Computed values

Crystal & Space group & System & Functional & Remark & Result & measured \\
\hline
Mo$_{2}$ZrO$_{8}$ & C2/c, no. 15 & [001] axis strained uniaxially by -2.25% & r2SCAN & - & wavenumber of the lowest-lying optical phonon at the Brillouin zone centre (negative if imaginary) 66.44 cm^-1; ε$_{∞}$ (isotropic average) 4.580; directionally averaged long-wavelength refractive index 2.140 & - \\
InFe & Cmmm, no. 65 & - & r2SCAN & - & length of lattice vector a 5.296 Å; lattice parameter b 9.192 Å; c-axis length 4.582 Å; calculated density 7.623 g/cm^3; mean nearest-neighbour distance 2.684 Å; average distance d$_{avg}$ from In to the 6 nearest atoms 2.720 Å & - \\
GaBaAs & P3m1, no. 156 & - & r2SCAN & - & hole effective mass (harmonic mean over directions) 0.322 m_0; Voigt–Reuss–Hill shear modulus 22.80 GPa; modulus of elasticity (Hill average) 57.81 GPa; single-crystal elastic constant C11 70.28 GPa; single-crystal elastic constant C12 24.10 GPa & - \\
PbAlO$_{3}$ & P$\bar{3}$1m, no. 162 & +1% uniaxial deformation along [11$\bar{2}$0], cell otherwise fixed & LAK & - & calculated E$_{g}$ (direct) 0.680 eV & - \\
Ag$_{2}$CuScY$_{2}$O$_{6}$ & C2, no. 5 & - & PBEsol & doubtful & hole effective mass (harmonic mean over directions) 2.723 m_0 & - \\
Co$_{3}$Si & Fm$\bar{3}$m, no. 225 & - & PET-OMat-S (machine-learned potential) & - & volume per atom 10.8 A^3/atom & - \\
AlNaRb$_{2}$Cl$_{6}$ & Fm$\bar{3}$m, no. 225 & - & revTPSS & - & volume per atom 26.5 A^3/atom & - \\
CsPdBr3 & C2/m & +3% biaxial strain in the (100) plane & r2SCAN & - & wavenumber of the lowest-lying optical phonon at the Brillouin zone centre (negative if imaginary) 19.62 cm^-1; ε$_{∞}$ (isotropic average) 3.405; directionally averaged long-wavelength refractive index 1.845 & - \\
NiRhP & F$\bar{4}$3m, no. 216 & - & r2SCAN & - & λ 0.271; average distance an electron travels between collisions at 300 K 12.58 nm & - \\
MgCaSrP$_{2}$ & Cmc2$_{1}$, no. 36 & - & PBEsol & - & electron effective mass 0.33 m_0 & - \\
Cs4BaSr3Bi4 & I-42m & -0.8% biaxial strain in the (001) plane & HSE06 & - & volume per atom 51.5 A^3/atom & - \\
IrMo & Cmmm, no. 65 & - & r2SCAN & - & volume per atom 14.9 A^3/atom & IrMo (Pmma): volume 14.64 Å³/atom (diffraction) \\